Simulation summary

At the PBEsol level, PbSn(PO4)2 (R-3) shows a formation energy per atom of -2.02 eV per atom. According to r2SCAN+rVV10, K₂Au₂S₃ (Cmcm, No. 63) has a cell volume per atom of 26.2 Å³ per atom. According to r2SCAN, MgGa2 (I4/mmm) has a mass per unit volume of 4.95 g cm⁻³, an atomization energy per atom of 2.48 eV per atom and a DOS(E_F) of 0.354 per eV per atom. According to r2SCAN+rVV10, BaMgAlI₇ (P1, No. 1) has a magnetization M of 0.00 μB per atom. According to HSE06, KRhO₂ (P6₃/mmc, No. 194) has a calculated VBM–CBM gap of 3.23 eV. According to mBJ, BaGa₂GeS₆ (P1, No. 1) has a calculated difference between the lowest direct gap and the fundamental band gap in mBJ of 0.05 eV. At the r2SCAN level, CaGeP₂S₆ (Pc, No. 7) shows an ε_∞ of 6.20. According to HSE06, Pb₃Bi₂O₃ (P2₁/m, No. 11) has a calculated VBM–CBM gap of 0.18 eV. At the r2SCAN+D4 level, ScSiTe₃ (R3̄, No. 148) shows a mass per unit volume of 4.90 g cm⁻³ and an energy relative to the most stable decomposition products of -47 meV atom⁻¹. According to r2SCAN, KFe2As2 (I4/mmm) has a magnetization M of 0.00 μB per atom. At the r2SCAN+rVV10 level, Na2CuSb (Cmcm) shows an electron effective mass of 0.35 m₀. According to r2SCAN, PtHg₂ (P4/mmm, No. 123) has a cell volume per atom of 22.3 Å³ per atom. Measurements on it find a volume of 21.33 Å³/atom (diffraction). At the PBEsol level, KNaB₂O₄ (R32, No. 155) shows a magnetization M of 0.00 μB per atom. At the r2SCAN+rVV10 level, NbPdSi (Pnma, No. 62) shows a flat-surface solar absorptance of 46 %, a Q_LSP (−ε′/ε″) at 633 nm of 0.00, an optical reflectivity at a wavelength of 633 nm of 52 %, a T_vis (daylight, 10 nm thick film) of 20 %, an absolute reflectance anisotropy between polarizations at 633 nm of 5 points and an average interband ε_2 from 800 to 2500 nm of 29.0. According to r2SCAN, averaged at 300 K, Cs₂AgSnCl₅ (Ima2, No. 46) has a direction-averaged hole mass of 0.77 m₀. According to r2SCAN, Cs3LiGa8 (I-4m2) has a mass per unit volume of 4.91 g cm⁻³, an energy relative to the most stable decomposition products of 69 meV atom⁻¹, an atomization energy per atom of 2.37 eV per atom and a DOS(E_F) of 0.12 per eV per atom. According to HSE06, Pb₃O₂(SeO₄) (P2₁/m, No. 11) has a calculated VBM–CBM gap of 3.41 eV. According to r2SCAN, half-Heusler LiInGe (F-43m) has a Q_LSP (−ε′/ε″) at 300 nm of 0.57, an optical reflectivity at a wavelength of 300 nm of 65 %, a T_vis (daylight, 10 nm thick film) of 24 % and an absolute reflectance anisotropy between polarizations at 300 nm of 0 points. At the r2SCAN level, Hg2ZrF8 (I-42m) shows a cell volume per atom of 14.2 Å³ per atom. According to optB86b-vdW, NaSnN (P6₃mc, No. 186) has a cell volume per atom of 17.7 Å³ per atom. Experimentally, it has a volume of 17.44 Å³/atom (220 K, diffraction). According to r2SCAN+rVV10, La₄AlCl₃ (Pm3̄m, No. 221) has a formation energy per atom of -1.56 eV per atom. At the r2SCAN level, Al₅Si₅C₆N₄ (P3m1, No. 156) shows a formation energy per atom of -0.74 eV per atom. At the r2SCAN level, YIn₂ (P6₃/mmc, No. 194) shows a mass per unit volume of 6.99 g cm⁻³, an atomization energy per atom of 3.51 eV per atom and a DOS(E_F) of 0.497 per eV per atom. At the PBEsol, at 300 K with vibrations level, CaNbN₂ (R3̄m, No. 166) shows a mean atomic volume at room temperature from the PBEsol functional with lattice vibrations of 11.99 Å³ per atom.